First-principles data

trigonal Mo2SSe3 (space group P-3m1, no. 164), 5% unlike-species pairs, P-3m1 ordering by PET-OMAD-S (machine-learned potential) (remark: doubtful: it includes the strain energy of another functional's geometry) => energy relative to the ordered P-6m2 structure -0.647 meV atom⁻¹
wurtzite AlP (space group P63mc, no. 186) by revPBE+D3(BJ) => c33 182.0 GPa, c44 35.76 GPa
monoclinic Pb6S5Se (space group C2/m, no. 12), +3% equibiaxial strain in (001) by DFT (r2SCAN) => calculated VBM–CBM gap 0.4 eV
tetragonal Fe3Co2Ni (space group P4/mmm, no. 123), -2.4% equibiaxial strain in (001) by DFT-PBEsol (remark: doubtful) => mean in-plane stress (negative in compression) -1.116 GPa
L10 PtZn, biaxially strained by +2% in the (001) plane, cell otherwise fixed by DFT-PBE (remark: without LO-TO splitting) => top zone-centre optical mode 170 cm⁻¹
monoclinic SnGe2O6 (space group C2, no. 5), -1.2% equibiaxial strain in (001) by TPSS => volume per atom 15 Å³ per atom
hexagonal LuRu3B2 (space group P6/mmm, no. 191) by DFT (r2SCAN) => volume per atom 13 Å³ per atom; vs measured: volume 12.88 Å³/atom (diffraction)
orthorhombic CrFe2B3 (space group Amm2, no. 38) by SCAN => average DOS within approximately ±0.4 eV of the Fermi level 0.418 states/eV per atom, spin polarization ratio near the Fermi energy -19.63 %, maximum site-projected spin moment 1.933 μ_B